compound	space group	functional	result	experimental value
Pb₂ZrTiO₆	P4mm	HSE	calculated smallest direct band-gap energy E_g,dir 3.97 eV; D_calc 7.81 g/cm^3; decomposition energy (negative if stable) 29 meV per atom	-
perovskite BaZrS₃	-	HSE	calculated smallest direct band-gap energy E_g,dir 1.80 eV	band gap 1.7 eV (distorted perovskite, powder, photoluminescence and diffuse reflectance)